Simulation summary

With PET-OMAD-S (machine-learned potential), we obtain for W2TiVO8 in Cmm2, #35 (remark: without LO-TO splitting) a highest-frequency Γ mode without LO–TO splitting of 773 cm⁻¹. With MACE-MPA-0 (machine-learned potential), we obtain for CdZnTe2 in P-4m2, #115 (remark: without LO-TO splitting) a highest-frequency Γ mode without LO–TO splitting of 152 cm⁻¹. With PET-OMAD-S+D3(BJ) (machine-learned potential), we obtain for CaSeO4 (calcium selenate) in I41/a, #88 (in the unit cell of CaMoO4) (remark: without LO-TO splitting) a highest-frequency Γ mode without LO–TO splitting of 824 cm⁻¹. Calculations on h-boron nitride (under biaxial strain of +1.5% in the (0001) plane, other dimensions fixed) with r²SCAN+rVV10 (remark: without LO-TO splitting) yield a highest-frequency Γ mode without LO–TO splitting of 1286 cm⁻¹. In the lab, unstrained BN (hexagonal, AA' stacking, P63/mmc) shows a highest zone-centre phonon of 1367 cm⁻¹ (infrared spectroscopy). With PBEsol, we obtain for LaHfNO2 in Imma, #74 (remark: without LO-TO splitting) a highest-frequency Γ mode without LO–TO splitting of 795 cm⁻¹. Calculations on MgBrI in P3m1, #156 (+1.6% [11-20] uniaxial strain, lateral dimensions fixed) with PET-MAD-S 1.6+D3(BJ) (machine-learned potential) (remark: without LO-TO splitting) yield a highest-frequency Γ mode without LO–TO splitting of 278 cm⁻¹. Calculations on FePd (iron palladium) in P3m1, #156 with PET-OMat-S (machine-learned potential) (remark: without LO-TO splitting) yield a highest-frequency Γ mode without LO–TO splitting of 240 cm⁻¹. Calculations on ZrGeO4 (zirconium germanate) in P21/c, #14 with rigid-ion Morse (force field) (remark: without LO-TO splitting) yield a highest-frequency Γ mode without LO–TO splitting of 961 cm⁻¹. In experiments on ZrGeO4 (I41/a), the highest zone-centre phonon is 802 cm⁻¹ (powder, Raman spectroscopy). With PET-OMAD-S (machine-learned potential), we obtain for BeCd2HgS4 in Pm, #6 (remark: without LO-TO splitting) a highest-frequency Γ mode without LO–TO splitting of 531 cm⁻¹. With PET-OMat-S (machine-learned potential), we obtain for MgCdCu2O4 in Pm, #6 (remark: without LO-TO splitting) a highest-frequency Γ mode without LO–TO splitting of 516 cm⁻¹. With PBEsol, we obtain for Pb2CdS2Se in P3m1, #156 (remark: without LO-TO splitting) a highest-frequency Γ mode without LO–TO splitting of 234 cm⁻¹. With SevenNet-0 (machine-learned potential), we obtain for CdSTe4 in Pmn21 (remark: doubtful: it relaxed to a cell whose proportions differ from the given one's by over 8%; without LO-TO splitting) a highest-frequency Γ mode without LO–TO splitting of 282 cm⁻¹. With MACE-MPA-0 (machine-learned potential), we obtain for Cd2Zn2S3Se in P3m1, #156 ((0001) plane strained biaxially by +1%) (remark: without LO-TO splitting) a highest-frequency Γ mode without LO–TO splitting of 301 cm⁻¹. With EAM (force field), we obtain for MoNiCu in P3m1, #156 (remark: without LO-TO splitting) a highest-frequency Γ mode without LO–TO splitting of 218 cm⁻¹. Calculations on NaAg2NbS4 in I-42m, #121 with SevenNet-l3i5 (machine-learned potential) (remark: without LO-TO splitting) yield a highest-frequency Γ mode without LO–TO splitting of 393 cm⁻¹. With GFN1-xTB (tight binding), we obtain for NbW2HfSe8 in Pmm2, #25 (remark: doubtful: it relaxed to a cell whose proportions differ from the given one's by over 8%; without LO-TO splitting) a highest-frequency Γ mode without LO–TO splitting of 256 cm⁻¹. With RPBE, we obtain for Cs2HfZrBr6 in P-3m1 (remark: without LO-TO splitting) a highest-frequency Γ mode without LO–TO splitting of 184 cm⁻¹. Calculations on CdZnSeTe in P3m1, #156 (under biaxial strain of +1% in the (0001) plane, other dimensions fixed) with PBEsol (remark: without LO-TO splitting) yield a highest-frequency Γ mode without LO–TO splitting of 180 cm⁻¹. With SevenNet-0 (machine-learned potential), we obtain for YPt2AlP in P4/nmm, #129 (remark: without LO-TO splitting) a highest-frequency Γ mode without LO–TO splitting of 310 cm⁻¹. Calculations on Nb2O5 (niobium(V) oxide) in Pbam, #55 (-0.5% axial strain in the [010] direction) with r2SCAN (remark: without LO-TO splitting) yield a highest-frequency Γ mode without LO–TO splitting of 995 cm⁻¹. Measurements on unstrained Nb2O5 (H, P2/m) find a highest zone-centre phonon of 995 cm⁻¹ (298 K). Calculations on Li3AgO3 in P42/mnm, #136 with PBE (remark: without LO-TO splitting) yield a highest-frequency Γ mode without LO–TO splitting of 586 cm⁻¹. Calculations on 3C-SiC in F-43m (-3% biaxial strain in the (001) plane) with EDIP (force field) (remark: without LO-TO splitting) yield a highest-frequency Γ mode without LO–TO splitting of 1131 cm⁻¹. In experiments on unstrained SiC (3C (zinc blende), F-43m), the highest zone-centre phonon is 797.5 cm⁻¹ (292 K, FTIR reflectance). With PBEsol, we obtain for La2I3Br3 in P-6, #174 (remark: without LO-TO splitting) a highest-frequency Γ mode without LO–TO splitting of 145 cm⁻¹. Calculations on zinc blende indium phosphide with PBEsol+D3(BJ) (remark: without LO-TO splitting) yield a highest-frequency Γ mode without LO–TO splitting of 311 cm⁻¹. Measurements on it find a highest zone-centre phonon of 305 cm⁻¹ (zinc blende, single crystal, 300 K, Raman scattering).